Simulation summary

formula & space group & case & theory & result & lab value \\
\hline
Al8C3N4 & R-3m & - & r²SCAN & modulus of elasticity in shear 115 GPa; Young's modulus 285 GPa & - \\
BeCdSi2As4 & I-4 & - & r²SCAN with spin-orbit coupling & r2SCAN valence-band split-off energy 0.292 eV; VBM spin splitting (r2SCAN) 0.000 meV; linear spin-splitting coefficient at the valence band maximum (r2SCAN) 0.01 eV Å; r2SCAN Rashba fraction of the VBM spin texture 0.00 %; CBM spin splitting (r2SCAN) 0.000 meV & - \\
Sr4GeN4(0 0 1) surface & P2_1/c & - & r²SCAN & ionization potential (IP) 1.92 eV & - \\
rock salt ScSb(1 0 0) surface & Fm-3m & - & r²SCAN & E_vac − E_F 4.28 eV & - \\
Gd3AlO(1 1 0) surface & Pm-3m & - & r²SCAN & E_vac − E_F 2.73 eV & - \\
Lu4MnS7 & Cm & - & r²SCAN & modulus of elasticity in shear 43 GPa; Young's modulus 109 GPa & - \\
K3O(NO2) & I4cm & - & r²SCAN & volume per atom 19.0 Å3/atom & volume 19.74 Å³/atom (diffraction) \\
Zr3B4(0 0 1) surface & Immm & - & r²SCAN & H2 adsorption energy ΔE_ads in the molecular state from r2SCAN -0.14 eV & - \\
Hf2Ni3Al5(1 1 1) surface & Fm-3m & spin polarization neglected & r²SCAN & surface formation energy 1.67 J m⁻² & - \\
Ba2ZnO3 & C2/c & interstitial Mg & r²SCAN, against HSE06's band edges & donor energy level below the bottom of the conduction band 1.25 eV; depth ΔE of the deepest defect level from the closer of E_c and E_v 1.25 eV & - \\
Nd2Si2O7 & Fd-3m & - & r²SCAN & mass per unit volume 6.29 g/cm^3; energy relative to competing phases 327 meV/atom & Nd2Si2O7 (type A (tetragonal), P41): density 5.38 g/cm³ (293 K, pyknometer) \\
Fe2Rh5Ge & Pbam & - & r²SCAN & modulus of elasticity in shear 96 GPa; Young's modulus 252 GPa & - \\
BiF3 & Pnma & - & r²SCAN & bulk modulus 62 GPa & - \\
BiNbO4 & P-1 & - & HSE & computed minimum direct band gap 3.83 eV; computed band gap with SOC 3.66 eV & band gap 3.36 eV (powder, diffuse reflectance), optical gap 3.36 eV (at an unstated temperature, by diffuse reflectance, on a polycrystal) \\
Mg2HgTe3 & Cc & - & G₀W₀@r²SCAN (with r²SCAN's spin-orbit coupling added) & computed direct QP gap (G₀W₀+SOC) 2.27 eV; computed G₀W₀+SOC gap difference E_g(direct) − E_g(fundamental) 0.00 eV & - \\
La2SnO & P4/nmm & - & r²SCAN & modulus of elasticity in shear 31 GPa; Young's modulus 81 GPa & - \\
Sc5Ge2 & C2/c & (31-1) surface & r²SCAN & surface formation energy 1.37 J m⁻² & - \\
CsRhP & P4/nmm & - & vdW-DF3-opt2 & E_form -0.65 eV atom⁻¹ & - \\
Pd5Se2 & C2/c & - & r²SCAN & modulus of elasticity in shear 26 GPa; Young's modulus 72 GPa & - \\
Hg4TeS3 & Pmn21 & (010) surface & r²SCAN+rVV10 & surface formation energy 0.27 J m⁻² & - \\
TmAu4 & I4/m & (301) surface & r²SCAN & surface formation energy 1.22 J m⁻² & - \\
RbPt5Ge2 & P4/mmm & - & GGA-PBEsol & bulk modulus 59 GPa & - \\
RbCuMnSe2 & I-4m2 & - & r²SCAN+rVV10 & computed E_g 1.89 eV & - \\
alpha-SrSiO3(1 0 -1) surface & C2/c & against: InP & band alignment in G0W0 (on r²SCAN's bands) & ΔE_c relative to InP (G0W0) 3.28 eV; G0W0 hole injection barrier from InP 3.19 eV; lower of the electron and hole barriers from InP (G0W0) 3.19 eV & - \\